DFT results

DFT (PBEsol) predicts that orthorhombic lanthanum tantalate has a volume of 13.5 Å³/atom. Experiment gives it a volume of 13.63 Å³/atom (diffraction).

hybrid DFT (HSE06) gives indium bismuthide(101) surface (space group P4/nmm) (6.9 Å thick film) a computed band gap of 0.00 eV.